DFT-LDA gives Mo3Se4 (R-3m) (constrained to the Bi3Se4 lattice) a density of states within about 0.2 eV of the Fermi level of 0.834 states/eV per atom.
AM05 gives Ge3Si2 (Imma) an energy of formation of 0.02 eV per atom.
PET-OMat-S (machine-learned potential) gives TiMoSiC3 (P3m1) a volume of 12.2 Å³ per atom.
r2SCAN meta-GGA predicts that PbZn3SSe3 (Pmm2) (+1.5% uniaxial deformation along [010]) has a volume of 25.2 Å³ per atom.
SevenNet-l3i5 (machine-learned potential) gives OsSbP (Pmn21) a lowest optical phonon at the zone centre (negative if imaginary) of 77.30 cm⁻¹.
AM05 gives MnGe (P6/mmm) (FM spin arrangement) a density of states within about 0.4 eV of the Fermi level of 0.734 states/eV per atom, a spin polarisation near the Fermi level of 13.72 % and a largest spin moment on one atom of 2.028 μB. In the lab, MnGe (B20 cubic, P213) shows an ordered moment of 1.83 μB (for Mn, 10 K, neutron powder diffraction).
DFT (PBEsol) predicts that CrV2ZnN (P4/mmm) has a volume of 11.4 Å³ per atom.
r²SCAN-L predicts that CrCoCuIn (P4/nmm) has a density of states within about 0.2 eV of the Fermi level of 0.744 states/eV per atom, a spin polarisation near the Fermi level of 36.69 % and a largest spin moment on one atom of 2.790 μB.
RPA@r²SCAN predicts that SrLiSn (P-6m2) has an energy of formation of -0.59 eV per atom.
HSE06 hybrid DFT gives CeLi2Au3 (P4/mmm) (remark: doubtful: it includes the strain energy of another functional's geometry) an energy of formation of -0.51 eV per atom.
DFT (PBEsol) gives Zn3CdGa2N2O4 (P1) (+0.75% uniaxial deformation along [100]) a volume of 12.4 Å³ per atom.
PBEsol+DMFT predicts that Cu2NiSn (P4/mmm) (-3% uniaxial deformation along [110]) has a largest lasting moment of a d shell in the paramagnet of 0.056 μB, a largest instantaneous moment of a d shell of 0.929 μB and a mass enhancement of the quasiparticles of 1.148.
WC gives Sn3SeTe2 (I4/mmm) a lowest optical phonon at the zone centre (negative if imaginary) of -35.37 cm⁻¹.
r2SCAN meta-GGA gives Co4Pd3Pt2 (C2/m) a net moment of 1.08 μB per atom.
r²SCAN-L gives C4H7I2NS2 (Cc) a calculated band gap of 2.27 eV.
vdW-DF-cx gives Sc6C3N2 (R-3m) a calculated band gap of 0.00 eV.